Calculated properties

[r²SCAN] GaAlAs2 (space group R3m): volume = 23 Å³/atom
[HSE] cesium strontium bromide (space group P4/mbm): volume = 42 Å³/atom
[r²SCAN+rVV10] Cs2CuBr2Cl2 (space group I4/mmm): volume = 31 Å³/atom
[r²SCAN+D4] HgI (space group I4/mmm): volume = 36 Å³/atom [experimental value: volume 35.39 Å³/atom (diffraction)]
[r²SCAN] Th2AsP2 (space group P4/nmm): volume = 24 Å³/atom
[r²SCAN+rVV10] half-Heusler LiCdSb: volume = 24 Å³/atom
[r²SCAN] Li2Fe3Ni9BP6 (space group P-6): volume = 11 Å³/atom
[GGA-PBEsol] cobalt phosphoselenide (space group Fdd2): volume = 14 Å³/atom
[r²SCAN] LiAuF6 (space group P63/m): volume = 13 Å³/atom
[GGA-PBE] K3TaTe4 (space group R3c): volume = 41 Å³/atom
[GGA-PBE] caesium hexafluorotantalate (space group P6_3mc): volume = 38 Å³/atom
[r²SCAN+D4] phosphorus(III) chloride (space group P2_1): volume = 28 Å³/atom